Calculated properties

r2SCAN run on Ge7Ir8Rh8Sc6 (Fm-3m), (100) facet finished: work function = 4.6 eV
r2SCAN run on NbSnTi2 (P42/mmc), (112) facet finished: work function = 3.8 eV
r2SCAN run on AlFe3Nb2 (P63/mmc), (10-10) facet finished: work function = 4.3 eV
r2SCAN run on SmCrCoSi2 (P4/nmm), (103) surface finished: work function = 3.9 eV
r2SCAN run on BiNb6Sb (Fmmm), (100) facet finished: work function = 3.8 eV
r2SCAN run on Mn3Fe (P4/mmm), (311) surface finished: work function = 4.0 eV
PBEsol run on GeLa2Ru3 (R-3m), (11-26) facet finished: work function = 3.3 eV
r2SCAN+rVV10 run on GaGe2InTe (Imma), (103) facet finished: work function = 4.5 eV
r2SCAN run on Mn3Pd (Pm-3n), (210) facet finished: work function = 4.1 eV
r2SCAN run on CMn7V (P4/mmm), (111) facet finished: work function = 4.2 eV
r2SCAN run on Cr6Ga4Pd (P4/mmm), (001) facet finished: work function = 4.0 eV
PBEsol run on MgV2B6 (P63/mmc), (10-11) surface finished: work function = 4.4 eV
r2SCAN run on FeGa (P4/mmm), (112) facet finished: work function = 4.4 eV
r2SCAN run on HfPtAl (F-43m), (210) surface finished: work function = 4.3 eV
r2SCAN+rVV10 run on AgAsS (Pnma), (010) facet finished: work function = 5.2 eV
r2SCAN run on Ti2C (Fd-3m), (100) surface finished: work function = 3.8 eV
PBEsol run on Li2Pd2H (Cmce), (100) surface finished: work function = 3.1 eV
r2SCAN run on B2CoTa2 (Immm), (112) facet finished: work function = 4.6 eV
r2SCAN run on NbRh3 (Pm-3m), (211) surface finished: work function = 4.4 eV
r2SCAN run on AlO2Pt3 (R-3m), (01-15) facet finished: work function = 5.6 eV
r2SCAN+rVV10 run on Nb2Te4V (P21/m), (20-1) facet finished: work function = 4.8 eV
r2SCAN run on AsMn2Pd4 (P-4m2), (113) facet finished: work function = 4.6 eV
PBEsol run on LiNiPd2 (P4/mmm), (111) surface finished: work function = 4.5 eV
r2SCAN run on In3Na (Pnma), (001) facet finished: work function = 3.5 eV
r2SCAN run on Ni3Pt4 (I4/mmm), (107) surface finished: work function = 5.1 eV
r2SCAN run on B2 HfOs, (100) facet finished: work function = 3.3 eV
r2SCAN run on WSe2 (tungsten diselenide) (Pnma), (001) facet finished: work function = 5.2 eV [expt.: WSe2 (layered hexagonal, P63/mmc): work function = 5.2 eV ((001) face, UPS He I secondary-electron onset)]
LDA run on Bi12FeRh3 (R-3), (11-20) facet, NSP calculation finished: work function = 4.3 eV
r2SCAN run on GeMn8 (I4/mmm), (211) facet finished: work function = 3.9 eV
r2SCAN run on Ni2B (dinickel boride) (I4/mcm), (211) facet, NSP calculation finished: work function = 5.2 eV
r2SCAN run on B3BaC2N (C2), (001) facet finished: work function = 2.1 eV
r2SCAN run on Fe7Al (R-3m), (10-11) surface finished: work function = 3.7 eV